DFT results

At the r2SCAN meta-GGA level, the (100) surface of CaMn2Ge2 (I4/mmm) (7.9 Å film) shows a total magnetic moment per atom of 1.3 μ_B/atom.

According to revPBE, IrCuAl3 (P3m1) (remark: doubtful: it includes the strain energy of another functional's geometry) has a formation energy of -0.6 eV atom⁻¹.

At the DFT (PBEsol) level, a (101)-oriented CoNiSi4 surface (P4/mmm) (12.3 Å thin film) shows a surface energy σ of 1.6 J/m2.

At the DFT (PBE) level, delta-WN (P-6m2) shows a density of states within about 0.2 eV of the Fermi energy of 0.530 states/eV per atom and a ⟨v_F⟩ of 6.909 10⁵ m/s.

At the DFT-LDA level, an ultrathin sheet of ordered InTe0.5Se0.5 (R3m) (2L) shows a cleavage energy E_cl of 0.2 J/m2.

At the HSE06 hybrid DFT level, InN3ScY (I4mm) shows a theoretical energy band gap of 1.7 eV.

At the optB86b-vdW level, Ge3Si (P3m1) (remark: doubtful: it includes the strain energy of another functional's geometry) shows a formation energy of 0.0 eV atom⁻¹.

At the AM05 level, Nb substituting for Mo in wulfenite (PbMoO4) (I41/a) (1 in 4) (remark: doubtful) shows a cell spin magnetic moment of 0.001 μ_B and a maximum site-projected spin moment of 0.000 μ_B.

At the DFT (PBE) level, the Br(Se) defect (site 1 of 3) in MoSe3TeW (P3m1) (1 of 12 replaced) shows a theoretical widest DOS gap near the Fermi level E_F of 0.553 eV and a theoretical HOMO-LUMO gap of 0.000 eV.

At the BLYP level, a neutral Y vacancy in beta-Y2Si2O7 (C2/m) (33-atom cell, from the pure elements) (remark: doubtful: it includes the strain energy of another functional's geometry) shows a ΔE_f of 14.6 eV.

According to DFT (PBE), a (100)-oriented Mo5Nb surface (P2/m) (11.0 Å thin film) has a vacuum work function of 3.9 eV.

At the DFT (PBE) level, AgCd4Cu7 (Amm2) shows a density of states within about 0.4 eV of the Fermi energy of 0.354 states/eV per atom.

At the PW91 level, a slab cut parallel to the (100) plane of Fe2Ni3 (~7 Å thick ({211} of the parent cubic lattice)) shows a density of states within about 0.2 eV of the Fermi energy of 1.034 states/eV per atom, a spin polarization near E_F of -66.16 % and a maximum site-projected spin moment of 2.847 μ_B.

At the DFT (PBE) level, a (100)-oriented Cu3Sc surface (I4/mmm) (3.9 Å thin film) shows a density of states within about 0.2 eV of the Fermi energy of 0.773 states/eV per atom.

According to DFT (PBEsol), the (100) surface of rutile CrO2 (P42/mnm) (4.4 Å film) has a vacuum work function of 5.7 eV.

At the r²SCAN+D3(BJ) level, a (010)-oriented Ga2GeO7Si surface (Cm) (4.1 Å thin film) shows a surface energy σ of 2.1 J/m2.

At the r²SCAN+D3(BJ) level, an ultrathin sheet of Mo2S5Se3W2 (Cm) (2L) shows a cleavage energy E_cl of 0.5 J/m2.

At the PBE+D3(BJ)+SOC level, InLa2Sr (Fm-3m) (remark: doubtful: it includes the strain energy of another functional's geometry) shows an energy of mixing ΔE_mix (reference states: Sr3In and La3In, both in space group Fm-3m) of 35.67 meV atom⁻¹.

According to DFT (PBE), a vanadium atom occupying a Mo lattice site in ordered W0.5Mo0.5O3 (P4mm) (1 of 4 replaced) has an a-axis length of 5.310 Å, a c-axis lattice parameter of 4.077 Å, an average of the 5 shortest interatomic distances from the doping site of 1.831 Å and a change in cell volume per atom of -0.520 %.

At the HSE06 hybrid DFT level, an ultrathin sheet of 2H-S2Sn (4L) shows an ionisation energy of 7.2 eV. In experiments on S2Sn (P-3m1), the ionisation energy is 6.44 eV (single crystal, 300 K, slight surface contamination, possible band bending, XPS).

At the DFT (PBEsol) level, PtAs2 (Pa-3) shows a formation energy of -0.5 eV atom⁻¹. When it is measured, the formation enthalpy is -176 kJ/mol, or -0.607 eV per atom (give or take 0.051, at 298 K, from decomposition pressures by torsion effusion).

At the DFT (PBE) level, a (11-20)-oriented NiSi2 surface (P-3m1) (7.1 Å thin film) (remark: doubtful: it includes the strain energy of another functional's geometry) shows a surface energy σ of 1.2 J/m2.

At the PBE+D3(BJ) level, the S(Ga)⁰ defect (site 8 of 8) in ordered GaSe0.875S0.125 (P3m1) (periodic cell with 48 atoms) shows a mean outward relaxation of the nearest neighbours around the defect of 0.162 Å and a greatest distance moved by any host atom of 0.460 Å.

According to DFT (PBEsol), HgZn3Te4 (Cm) has a formation energy of -0.3 eV atom⁻¹.